First-principles data

In experiments on Ge3Ru2 (P-4c2) at ambient pressure, the volume is 14.76 Å³/atom (diffraction).
Task: estimate the HSE06 result for high-temperature Ge3Ru2 (pressure: 6 GPa).
Answer: volume 15 Å³/atom

Experiment gives PbMoO4 (I41/a) a volume of 14.90 Å³/atom (diffraction).
Q: What does B3LYP give for wulfenite (lead molybdate)?
A: The volume is 16 Å³/atom.

Task: estimate the EAM (force field) result for CoCuNi2 in R-3m.
Answer: bulk modulus 161 GPa

Q: What does WC give for CHf2O in I41/amd?
A: The calculated band gap is 0.0 eV.

Q: What does BEEF-vdW give for OSeTiZr in P-6m2?
A: The calculated band gap is 0.0 eV.

Task: estimate the v2-sregTM result for Pd2V in Cmcm.
Answer: magnetic moment 0.2 μB/atom

Task: estimate the MS1 result for Ba3F3N in P21/m.
Answer: hole mass (harmonic mean over directions) 2.978 m_e

Task: estimate the HSE06 result for MoRu5 in P-62m.
Answer: density of states within about 0.2 eV of the Fermi level 0.576 states/eV per atom

Task: estimate the HSE06 result for sodium hydrogen selenide (NaHSe) in R3m.
Answer: calculated band gap 3.5 eV

Q: What does vdW-DF3-opt1 give for Cd2GeN4Si in I-4?
A: The hole mass (harmonic mean over directions) is 1.067 m_e, the highest zone-centre vibration of the computed cell is 825.0 cm⁻¹ and the energy of mixing from CdGeN2 and CdSiN2 in the I-42d structure is 4.230 meV/atom.

Task: estimate the vdW-DF result for IrSrZn in P-6m2.
Answer: formation energy -0.4 eV/atom

As measured, BaIn2O4 (P21/c) has a volume of 14.68 Å³/atom (diffraction).
Q: What does HSE06 give for BaIn2O4 in I41/amd?
A: The volume is 16 Å³/atom.

Task: estimate the PET-OMat-S (machine-learned potential) result for AgAl2NiRu in I4mm (+0.75% (001) biaxial strain).
Answer: energy relative to the unstrained cell 1.059 meV/atom and mean in-plane stress, positive in tension 1.593 GPa

Q: What does r2SCAN give for CrTi2 in Cmcm (pressure: 2 GPa)?
A: The lowest optical phonon at the zone centre (negative if imaginary) is 118.5 cm⁻¹.

Task: estimate the PBEsol result for AsNb2Sb3Ta2 in Pmm2.
Answer: elastic Debye temperature 314.9 K

Q: What does PBEsol give for Al3Co4Ge in P4/mmm (remark: without LO-TO splitting)?
A: The highest zone-center phonon is 385 cm-1.

Task: estimate the r2SCAN result for LiLu2NbO6 in R3 (remark: without LO-TO splitting).
Answer: highest zone-center phonon 725 cm-1

Q: What does r2SCAN give for Cl5Cs2GeI in I4mm (+1.5% (110) biaxial strain)?
A: The lowest optical phonon at the zone centre (negative if imaginary) is 32.35 cm⁻¹, the mean electronic relative permittivity is 2.987 and the long-wavelength refractive index (mean over directions) is 1.728.

Q: What does r2SCAN give for AuBiGe in P3m1 (remark: without LO-TO splitting)?
A: The highest zone-center phonon is 149 cm-1.

Measurements on ZnSe (F-43m) find a band gap of 2.6 eV (cubic).
Task: estimate the HSE06 result for zincblende zinc selenide.
Answer: calculated band gap 2.4 eV

Q: What does PBEsol give for C3Hf2Ti2 in I4/mmm (constrained to the Hf2Mo2C3 lattice)?
A: The resistivity from phonons at 300 K (in the basal plane) is 44.10 μΩ cm, the resistivity from phonons at 300 K (along c) is 34.13 μΩ cm, the electron-phonon coupling constant λ is 0.269 and the electrons' mean free path at 300 K is 6.834 nm.

Q: What does PBEsol give for BaCd2LaZn2 in P-3m1?
A: The volume is 27 Å³/atom.

Task: estimate the r2SCAN+D3(BJ) result for In4S5Se in Cm (remark: doubtful).
Answer: electron effective mass 0.42 m_e

Q: What does r2SCAN give for CaPdAgGa in R3m?
A: The density is 6.426 g/cm³, the mean distance to the nearest neighbour is 2.713 Å, the lattice constant a is 4.437 Å and the mean distance from the Ag site to its 10 nearest neighbours is 2.912 Å.

Q: What does r2SCAN give for HfVSn in I4/mmm (remark: without LO-TO splitting)?
A: The highest zone-center phonon is 280 cm-1.

Task: estimate the optB86b-vdW result for Ga3AlPAs3 in Pmm2.
Answer: volume 23 Å³/atom

As measured, NbN (P63/mmc) at ambient pressure has a volume of 10.55 Å³/atom (diffraction).
Task: estimate the mBEEF result for delta′-niobium nitride in P63/mmc (pressure: 5 GPa).
Answer: volume 10 Å³/atom

Q: What does r2SCAN give for MoS4Te in P2/m (+3% (100) biaxial strain)?
A: The calculated band gap is 0.0 eV.

Task: estimate the PET-MAD-S 1.6 (machine-learned potential) result for Al2GaP3 in P31m.
Answer: volume 20 Å³/atom

Q: What does PBEsol give for C5Zr4 in I4/m?
A: The density of states within about 0.2 eV of the Fermi level is 0.435 states/eV per atom, the shear modulus (Hill average) is 83.72 GPa, the Young's modulus (Hill average) is 216.7 GPa, the elastic constant C11 is 274.1 GPa, the elastic constant C12 is 108.8 GPa and the elastic constant C13 is 113.2 GPa.

Task: estimate the r2SCAN result for Bi2NaO6Y in R3 (remark: doubtful).
Answer: mean electronic relative permittivity 5.974 and long-wavelength refractive index (mean over directions) 2.444

As measured, unstrained NbNO (P21/c) has a volume of 10.65 Å³/atom (diffraction).
Q: What does AM05 give for baddeleyite-type NbNO in P21/c (+1% biaxial strain in the (010) plane)?
A: The volume is 11 Å³/atom.